DFT results

## ordered SrHf0.5Ti0.5O3 (#38)
DFT-PBEsol results
volume: 12.9 Å³/atom

## ordered AlP0.2As0.6Sb0.2 (#44)
PET-OMat-S (machine-learned potential) results
volume: 24.2 Å³/atom

## Al3 B1 N6 Sc2 (#156)
DFT (LDA) results
volume: 10.7 Å³/atom

## Al4 Cu1 Ru1 (#123), (001) biaxial strain, ε = -1%
DFT-PBEsol results
volume: 16.1 Å³/atom

## Cd1 Pd2 Pt1 (#12), (100) biaxial strain, ε = +2.25%
DFT-PBE results
density of states within about 0.2 eV of the Fermi level: 0.842 states/eV per atom
mean Fermi velocity: 3.261 10⁵ m/s

## Er1 Pt5 (#191), uniaxial strain ∥ [11-20]: -0.8%
DFT-PBEsol results
density of states within about 0.2 eV of the Fermi level: 1.407 states/eV per atom
spin polarisation near the Fermi level: -52.96 %
largest spin moment on one atom: 2.537 μB
energy relative to the unstrained cell: 0.830 meV/atom
uniaxial stress, positive in tension: -1.920 GPa

## tetragonal HfO2
DFT (LDA) results
volume: 10.6 Å³/atom
observed: HfO2 (P21/c): volume = 11.53 Å³/atom (diffraction)

## PbSi5C5Sn (P3m1)
MACE-MPA-0 (machine-learned potential) results
elastic constant C44: 9.84 GPa
Poisson's ratio (Hill average): 0.319

## bcc Co
AM05 results
volume: 10.5 Å³/atom
observed: Co (Fm-3m): volume = 11.13 Å³/atom (diffraction)

## O9 Pb3 Ti2 Zr1 (#65)
DFT-PBEsol results
remark: without LO-TO splitting
top optical phonon: 797 cm-1

## Mo3 S4 Se2, isolated sheet
PBE0@PBE results
remark: doubtful
ionization energy: 5.93 eV

## ordered TlGaSe1.5Te0.5 (#156)
PBE+D3(BJ) results
calculated band gap: 0.00 eV

## Cd1 Lu4 Pt1 (#216)
DFT-r2SCAN results
remark: doubtful: it includes the strain energy of another functional's geometry
energy of formation: -0.70 eV/atom

## SrMg2Bi2 (P-3m1)
GW (G₀W₀@PBE) results
calculated band gap: 0.97 eV

## Hf1 N4 Nb1 Ta2 (#187)
DFT-PBEsol results
lattice constant a: 2.982 Å
lattice constant c: 11.05 Å
density: 13.45 g/cm³
mean distance to the nearest neighbour: 2.196 Å
shortest distance from N to its first shell of neighbours: 2.176 Å
longest distance from N to its first shell of neighbours: 2.238 Å

## Cu1 I1 Li2 S3 Te1 (#8), +2% (010) biaxial strain, out-of-plane dimension fixed
DFT-PBE results
hole mass (harmonic mean over directions): 0.756 m_e
energy relative to the unstrained cell: 2.708 meV/atom

## Al1 N2 W1 (#156), (0001) biaxial strain, ε = +2.4%
PW91 results
density of states within about 0.2 eV of the Fermi level: 0.711 states/eV per atom
mean Fermi velocity: 2.309 10⁵ m/s

## ordered In0.5Ga0.5S0.5Se0.5 (#164)
PET-MAD-S 1.6+D3(BJ) (machine-learned potential) results
lowest optical phonon at the zone centre (negative if imaginary): 20.77 cm⁻¹

## Hg1 Se1 Sn1 Te1, isolated sheet
rev-vdW-DF2 results
density of states within about 0.2 eV of the Fermi level: 0.342 states/eV per atom

## CSi3O8 (C2)
DFT-PBE results
hole mass (harmonic mean over directions): 2.250 m_e

## B2 Co8 La3 Si4 (#69)
DFT-PBE results
volume: 14.1 Å³/atom

## Ge2SSe, sheet
DFT-PBE results
remark: doubtful: it relaxed to a cell whose proportions differ from the given one's by over 8%
electron affinity: 3.59 eV

## Co2 Ni1 Ru1 (#123)
DFT-PBEsol results
remark: not the ground state
Drude plasma energy (along c): 5.202 eV
resistivity times mean free path, ρλ (mean over directions): 5.124 10⁻¹⁶ Ω m²
resistivity times mean free path, ρλ (in the basal plane): 4.628 10⁻¹⁶ Ω m²
resistivity times mean free path, ρλ (along c): 6.520 10⁻¹⁶ Ω m²

## Rb5Ni2FeO6 (I-42d)
PBE+U results
lattice constant a: 8.682 Å
lattice constant c: 14.85 Å